orthorhombic tridymite (silicon(IV) oxide) [No. 20], +1.5% [100] uniaxial strain / non-SCC DFTB (tight binding) / volume: 14.2 Å³/atom; vs lab value: unstrained SiO2 (C2221): volume = 15.08 Å³/atom (diffraction)
wurtzite GaP [P63mc] / MACE-MPA-0 (machine-learned potential) / volume: 21.0 Å³/atom; vs lab value: GaP (F-43m): volume = 20.24 Å³/atom (diffraction)
PtSi₅C₅Sn [No. 156] / MACE-MPA-0 (machine-learned potential) / elastic constant C44: 74.74 GPa / Poisson's ratio (Hill average): 0.267 / longitudinal speed of sound in a polycrystal: 7.126 km/s / transverse speed of sound in a polycrystal: 4.018 km/s / elastic Debye temperature: 572.6 K
manganese thiophosphate [No. 12], (001) in-plane biaxial strain of -0.8% / DFT-LDA / net magnetic moment: 0.00 μB/atom
HfVC [No. 156] / MACE-MPA-0 (machine-learned potential) / elastic constant C44: 41.65 GPa / Poisson's ratio (Hill average): 0.314 / longitudinal speed of sound in a polycrystal: 4.864 km/s / transverse speed of sound in a polycrystal: 2.531 km/s / elastic Debye temperature: 354.3 K
HfMo₃N₄ [No. 164] / PW91 / density of states within about 0.2 eV of the Fermi level: 0.366 states/eV per atom
B3Sb2As [Imm2], +0.75% biaxial strain in the (001) plane / GGA-PBEsol / hole mass (harmonic mean over directions): 0.228 m_e / energy relative to the unstrained cell: 1.328 meV/atom / mean in-plane stress, positive in tension: 1.743 GPa
tantalum(IV) carbide [No. 187], at the lattice parameters of MoC / MACE-MPA-0 (machine-learned potential) / bulk modulus: 564 GPa; vs lab value: unstrained TaC (Fm-3m): bulk modulus = 330 GPa (298 K, isothermal)
indium(II) sulfide [No. 12] / PBE+D3(BJ) / mean distance from the S site to its 3 nearest neighbours: 2.584 Å
CaHfPd₄P₄ [No. 12], -1% [010] uniaxial strain / GGA-PBE / lattice constant a: 10.98 Å / lattice constant b: 3.971 Å / lattice constant c: 8.350 Å / density: 7.555 g/cm³ / mean distance to the nearest neighbour: 2.405 Å / shortest distance from Pd to its first shell of neighbours: 2.323 Å
CrNbTe2O10 [P4] / LAK / density of states within about 0.4 eV of the Fermi level: 0.169 states/eV per atom
MgZnHf₂O₆ [No. 146], (112̄0) in-plane biaxial strain of -0.5% / GGA-PBEsol / energy relative to the unstrained cell: 0.613 meV/atom / mean in-plane stress, positive in tension: -1.503 GPa
Al2AsSb [R3m] / GGA-PBE / computed band gap: 0.52 eV
InAsS₄, ultrathin sheet / r2SCAN+D3(BJ) (remark: doubtful: the average over energy may be far from the value at the Fermi level itself, and can even change the other way) / density of states within about 0.2 eV of the Fermi level: 0.249 states/eV per atom
Hf₃Se₅S, ultrathin sheet, both in-plane lattice constants changed by +0.8% / HSE06@PBE / computed band gap: 1.66 eV
Ge2Ga2Te5 [P-3m1], +0.8% biaxial strain in the (0001) plane / rev-vdW-DF2 / mean in-plane stress, positive in tension: 0.602 GPa